Computed values

FeCo₂Ga (Fm3̄m, cubic), -0.75% uniaxial deformation along [111] by r²SCAN => cell volume per atom 11.3 Å³/atom; vs observed: unstrained FeCo2Ga (Fm-3m): volume = 11.80 Å³/atom (diffraction)
Rb₂BrI (R3̄m, rhombohedral) by r²SCAN => cell volume per atom 45.9 Å³/atom
Pb₅Se₄Te (R3̄m, rhombohedral), under 6 GPa pressure by r²SCAN => cell volume per atom 27.6 Å³/atom
TaNbCo₄Al₆ (I4/mmm, tetragonal), -1% isotropic strain within the (100) plane by r2SCAN+SOC => cell volume per atom 12.8 Å³/atom
GeSiC2 (P-4m2), at 2 GPa by GFN1-xTB (tight binding) => cell volume per atom 11.6 Å³/atom
Cu₂CaGeSe₄ (I4̄2m, tetragonal) by LDA => cell volume per atom 23.0 Å³/atom
CuO (P42/mmc), +3% biaxial strain in the (100) plane by r2SCAN+rVV10 => cell volume per atom 11.0 Å³/atom; vs observed: unstrained CuO (C2/c): volume = 10.13 Å³/atom (diffraction)
SrAgO₂ (P4/mmm, tetragonal), +0.8% uniaxial deformation along [001] by r2SCAN+D4 => cell volume per atom 14.8 Å³/atom
BeCd₂Zn₂S₅ (Imm2, orthorhombic) by r²SCAN => cell volume per atom 20.6 Å³/atom
Sr4O3F2 (C2/m) by GGA-PBEsol => cell volume per atom 18.6 Å³/atom
WMo2 (P-1) by GGA-PBEsol => cell volume per atom 15.5 Å³/atom
ZnCd₃Te₄ (P4̄3m, cubic) by bond-order (force field) => cell volume per atom 32.3 Å³/atom
WPt₃ (I4/mmm, tetragonal), under 5 GPa pressure by GGA-PBEsol => cell volume per atom 14.8 Å³/atom
cesium hexafluoroniobate (R3̄m, rhombohedral) by r²SCAN => cell volume per atom 19.1 Å³/atom; vs observed: CsNbF6 (R-3): volume = 18.22 Å³/atom (diffraction)
SrCaIr2Si2 (P4mm) by MS-PBEl => cell volume per atom 22.4 Å³/atom
InAl₅PAs₅ (Pmm2, orthorhombic), under 8 GPa pressure by PET-OMAD-S (machine-learned potential) => cell volume per atom 21.2 Å³/atom
Ba₅V₄O₁₅ (P3̄m1, trigonal) by r2SCAN+D3(BJ) => cell volume per atom 13.0 Å³/atom
Pt₂BrCl₅I₂ (Cm, monoclinic) by rVV10 => cell volume per atom 26.0 Å³/atom
Al₂Tl₂TeSe₃ (P3m1, trigonal) by HSE06 => cell volume per atom 25.2 Å³/atom
Mg₂CdO₃ (P3̄m1, trigonal) by PET-OMat-S+D3(BJ) (machine-learned potential) => cell volume per atom 10.6 Å³/atom
Ca2CuO3 (Immm), -2% uniaxial strain along [100] by PET-OMat-S (machine-learned potential) => cell volume per atom 12.6 Å³/atom; vs observed: unstrained Ca2CuO3 (Immm): volume = 12.56 Å³/atom (diffraction)
Zr₂N₂Te (P6₃/mmc, hexagonal), under 10 GPa pressure by GGA-PBEsol => cell volume per atom 15.3 Å³/atom
Cu2Sb-type manganese aluminum germanide (P4/nmm, tetragonal), -2% isotropic strain within the (110) plane by LDA => cell volume per atom 13.6 Å³/atom; vs observed: unstrained MnAlGe (P4/nmm): volume = 15.15 Å³/atom (diffraction)
TiMo₂NbC₂ (Pm, monoclinic) by MACE-MPA-0 (machine-learned potential) => cell volume per atom 12.9 Å³/atom
MgHg₃S₂Te₂ (R3m, rhombohedral) by GGA-PBEsol => cell volume per atom 29.0 Å³/atom
Sn5Si3 (Amm2) by LDA => cell volume per atom 27.4 Å³/atom
TiW (Imma, orthorhombic) by LAK => cell volume per atom 16.8 Å³/atom
Ba₂SrTl₂AsP₃ (Cm, monoclinic) by r²SCAN => cell volume per atom 29.3 Å³/atom
NbSnS₂Se₂ (P3̄m1, trigonal), -1.2% isotropic strain within the (0001) plane by LDA => cell volume per atom 20.7 Å³/atom
Y₂Ag₂Se₃S (Cm, monoclinic), under 6 GPa pressure by GGA-PBEsol => cell volume per atom 21.8 Å³/atom
LaScAg₂F₈ (I4/mmm, tetragonal) by GGA-PBEsol => cell volume per atom 14.1 Å³/atom
Ga₃B₂As₄Sb (R3m, rhombohedral) by GGA-PBEsol => cell volume per atom 19.8 Å³/atom